First-principles data

Crystal; Space group; expt.; Method; Volume [Å³/atom]
dinickel diphosphate (Ni2P2O7); Cc; Ni2P2O7 (P21/c): volume 10.68 Å³/atom (diffraction); r2SCAN+U; 10.7
RhPdZn2; P4/mmm; -; r²SCAN; 13.5